Crystal; Space group; System; Method; Remark; Result; measured
Cu2RhBa (11-20) surface; R-3m, rhombohedral; 4.3-Å-thick slab; r²SCAN; -; E_vac − EF 3.50 eV; -
MoNb11 (010) surface; Cmmm, orthorhombic; 20.8-Å-thick slab; HSE06; doubtful: it includes the strain energy of another functional's geometry; surface energy γ 2.31 J m⁻²; -
Ag2Se (010) surface; Pnma, orthorhombic; 9.6-Å-thick slab; HISS+SOC; -; theoretical lowest direct bandgap 1.825 eV; bulk Ag2Se (P212121): band gap = 0.08 eV (293 K)
PtIr2; -; slab cut parallel to the (010) plane, roughly 12 Å in thickness, outermost Ir sites occupied by Co; HSE06; -; "D(E) averaged from about 0.2 eV below to about 0.2 eV above EF 0.657 states/eV per atom; spin polarization near EF 6.18 %; maximum local spin moment 2.541 Bohr magnetons"; -
SiO2; C2, monoclinic; vanadium replacing Si (site 4 of 4), x_V = 25%; LDA; -; "net spin magnetization integrated over the cell 1 Bohr magnetons; maximum local spin moment 0.889 Bohr magnetons"; -
RhFeTa4 (101) surface; P4/mcc, tetragonal; 5.9-Å-thick slab; HSE06; -; D(E) averaged from about 0.2 eV below to about 0.2 eV above EF 0.627 states/eV per atom; -
Ta3Zr2Ge4 (010) surface; P21/c, monoclinic; 10.4-Å-thick slab; r²SCAN; -; D(E) averaged from about 0.2 eV below to about 0.2 eV above EF 0.462 states/eV per atom; -
Sn2AgRh2; -; slab cut parallel to the (100) plane, film thickness ~11 Å, plane indexed on the ordered lattice, Co replacing the outermost Rh atoms; LDA; -; E_vac − EF 4.60 eV; -
Co5CaBaGe4; Cm, monoclinic; -; PET-OMat-S (machine-learned potential); -; "arithmetic mean of the Voigt and Reuss shear moduli 29.72 GPa; Young's modulus E in the Hill approximation 75.63 GPa; ω_max(Γ) of the simulation cell 349.0 cm^-1; Ba2Co5Ge4–Ca2Co5Ge4 mixing energy (C2/m endmembers as reference) 24.03 meV atom⁻¹; Poisson's ratio (Voigt–Reuss–Hill average) 0.272; longitudinal wave velocity of the polycrystalline aggregate 3.863 km s⁻¹"; -
AuCuRb10O4Te2; I4/mmm, tetragonal; -; PBEsol; doubtful; harmonic mean of the directional hole effective masses 3.101 m_0; -
BiY4As2Se; P2/m, monoclinic; Ta replacing Y (next to 3 As, 2 Bi and 1 Se), sublattice concentration 1/16; r²SCAN; -; ΔE_sub 3.98 eV; -
ordered ScOCl0.5Br0.5; Pmm2, orthorhombic; isolated sheet, 1 layer thick; HSE06+D3; -; me* 1.13 m_0; -
Sn2InPd2Au (10-10) surface; P-3m1, trigonal; 15.9-Å-thick slab; optB88-vdW; doubtful: the cells may differ in a second way, such as a distortion that only some of them made, so their differences needn't come from the stated change; E_vac − EF 4.78 eV; -
ordered Zr0.25Ti0.75Te3; Cm, monoclinic; -; HSEsol; doubtful: it includes the strain energy of another functional's geometry; ZrTe3–TiTe3 mixing energy (P21/m endmembers as reference) 6.947 meV atom⁻¹; -
MoTa4; -; slab cut parallel to the (001) plane, film thickness ~8 Å, {100}-oriented with respect to the parent cubic axes, V in place of the outermost Ta; r²SCAN; -; D(E) averaged from about 0.2 eV below to about 0.2 eV above EF 1.020 states/eV per atom; -
BaSrPtO3; C2/m; -; CAM-B3LYP; doubtful: the step to a band edge, which was taken from another method's bands, may not hold here; "theoretical widest gap in the density of states around EF 4.825 eV; theoretical HOMO-LUMO gap 4.825 eV"; -
Ga2TiZr2; C2/m, monoclinic; Sc replacing Ti, sublattice concentration 1/7; N12; -; D(E) averaged from about 0.4 eV below to about 0.4 eV above EF 0.945 states/eV per atom; -
ordered In2.5Ga0.5S4; I-4, tetragonal; neutral S monovacancy (next to 4 In), 28-atom supercell, referenced to the pure elements; rev-vdW-DF2; doubtful: it includes the strain energy of another functional's geometry; ΔEf 1.18 eV; -
Cd2Hg2Se3Te; P3m1; neutral Hg-on-Cd antisite (next to 1 Se and 3 Te), 32-atom cell; HSE06; -; theoretical HOMO-LUMO gap 0.068 eV; -
ordered Mg0.5Hg0.25Zn0.25Te; P-4m2, tetragonal; Ga replacing Zn, sublattice concentration 1/4; r²SCAN; -; "lattice parameter a 4.577 Å; c-axis lattice parameter 12.71 Å; average distance from the dopant site to its 4 nearest neighbors 2.792 Å; change in cell volume per atom 1.084 %"; -
BaTiS4; C2/c; Zr substituting for Ti, 1 in 8; r²SCAN; -; ΔE_sub -0.64 eV; -
ordered Hf0.75Ti0.25P; P3m1, trigonal; -; PBEsol; without LO-TO splitting; highest optical phonon frequency at Γ 404 cm^-1; -
Ti3La4O12; R-3, rhombohedral; Sn replacing La (6-fold site), sublattice concentration 1/8; PBEsol; -; "theoretical widest gap in the density of states around EF 1.712 eV; theoretical HOMO-LUMO gap 0.252 eV"; undoped Ti3La4O12 (R-3): band gap = 3.95 eV (powder, diffuse reflectance onset)
FeMg2O4; Fddd, orthorhombic; neutral Mg monovacancy, 28-atom supercell, referenced to the pure elements; PBEsol; doubtful: it relaxed to a cell whose proportions differ from the given one's by over 8%; ΔEf 5.73 eV; -
Zn4PdPt5 (110) surface; P4/mmm, tetragonal; 7.9-Å-thick slab; r²SCAN; -; "mean NN distance 2.617 Å; separation of the film's two opposite outermost atomic planes 6.241 Å; closest atom–atom distance 2.545 Å"; -
lacunar spinel GaV4Se8; F-43m, cubic; Fe replacing vanadium, x_Fe = 25%; PBEsol; -; "lattice parameter a 9.943 Å; average distance from the dopant site to its 9 nearest neighbors 2.586 Å; change in cell volume per atom -3.142 %"; -
CuAu5Ag; Imm2, orthorhombic; -; r²SCAN; -; mean separation ⟨d⟩ between gold and its 12 closest neighbors 2.877 Å; -
TiHf2Si2; P4/mbm, tetragonal; -; optB88-vdW; -; cell volume per atom 17.3 A^3/atom; -
Ga8PAs5Sb2; Pmm2; Bi substituting for As (site 2 of 3), 1 in 10; MS2; doubtful: it includes the strain energy of another functional's geometry; ΔE_sub 1.22 eV; -
PtMnSe4; C2/m, monoclinic; vanadium replacing Mn, sublattice concentration 1/6; r²SCAN+rVV10; "not the ground state; doubtful: the moment doesn't fit the electron count, so bands are partly filled on this k-mesh"; "net spin magnetization integrated over the cell 16.74 Bohr magnetons; maximum local spin moment 3.437 Bohr magnetons"; -
Sn4AuNi2; R-3m, rhombohedral; -; vdW-DF3-opt2; -; D(E) averaged from about 0.4 eV below to about 0.4 eV above EF 0.388 states/eV per atom; -
AuMgSb; I-4m2, tetragonal; neutral Mg monovacancy, in-plane strain: -2% biaxial, plane: (001), cell size: 24 atoms, μi = μi(pure element); PBEsol; -; ΔEf 0.81 eV; -